DFT results

Formula; Space group; System; Functional; Remark; Average volume per atom [A^3/atom]; expt.
Cs2AgSbF6; Fm-3m; -; CHGNet 0.3.0 (machine-learned potential); -; 20.5; -
GdAu6In6; C2/m; -; PBE+U; -; 21.7; -
Ba4HfSnPb2O12; P4/mmm; -; MACE-MPA-0 (machine-learned potential); -; 15.6; -
Sr2HfRuO6; I4/m; -; RPBE; -; 13.5; -
LiAgAuSn; F-43m; -; GGA-PBEsol; -; 17.5; -
ordered Ge0.75Si0.25O2; C2/m; -; r²SCAN; -; 8.9; -
CuAu-ordered CuInS2; P-4m2; +2% uniaxial strain along [100]; r²SCAN; -; 21.4; unstrained CuInS2 (I-42d): volume 21.04 Å³/atom (diffraction)
Cr2AlB2; Cmmm; -; GGA-PBE; -; 9.5; -
TiSeS; P-3m1; +1.6% uniaxial strain parallel to [11-20]; GFN1-xTB (tight binding); doubtful: it relaxed to a cell whose proportions differ from the given one's by over 8%; 18.4; -
tetragonal Zn3P2; -; -2% uniaxial strain parallel to [110]; GGA-PBE; -; 18.7; unstrained Zn3P2 (P42/nmc): volume 18.59 Å³/atom (diffraction)
Ge2Al2Te5; P-3m1; at 4 GPa; rev-vdW-DF2; -; 25.1; -
cubic KAlO2; -; -; GGA-PBE; -; 16.5; KAlO2 (Pbca): volume 14.35 Å³/atom (300 K, diffraction)
Mn3CuF8; P2/m; -; AM05; -; 12.2; -
In4BAlAs5P; Cm; -; GGA-PBE; -; 25.1; -
tetragonal PbTiO3; -; (001) biaxial strain, ε = +0.5%; PET-MAD-S 1.6 (machine-learned potential); doubtful: it relaxed to a cell whose proportions differ from the given one's by over 8%; 13.0; unstrained PbTiO3 (P4mm): volume 12.67 Å³/atom (158 K, diffraction)
YRh3C; Pm-3m; -; GGA-PBEsol; -; 14.0; -
V2B3; Cmcm; -; r²SCAN; -; 8.2; volume 8.41 Å³/atom (diffraction)
W2Mo2S5Se3; P3m1; -; PBE+D3(BJ); -; 18.2; -
TiWRuAl2; I4mm; +1% uniaxial strain parallel to [100]; MACE-MPA-0 (machine-learned potential); -; 15.0; -
BaLaFe2O6; Fm-3m; -; SevenNet-l3i5 (machine-learned potential); -; 12.6; -
ordered Sn1.5Ge0.5C; I-4m2; +1% uniaxial strain parallel to [110]; GGA-PBEsol; -; 19.6; -
calcite-type TiBO3; -; -; CHGNet 0.3.0 (machine-learned potential); -; 9.6; volume 9.42 Å³/atom (diffraction)
BaEu4Cl10; I4/mmm; -; PBE+U; -; 29.8; -
Ge4S2SeTe; Pm; -1% biaxial strain in the (001) plane; LDA; -; 21.0; -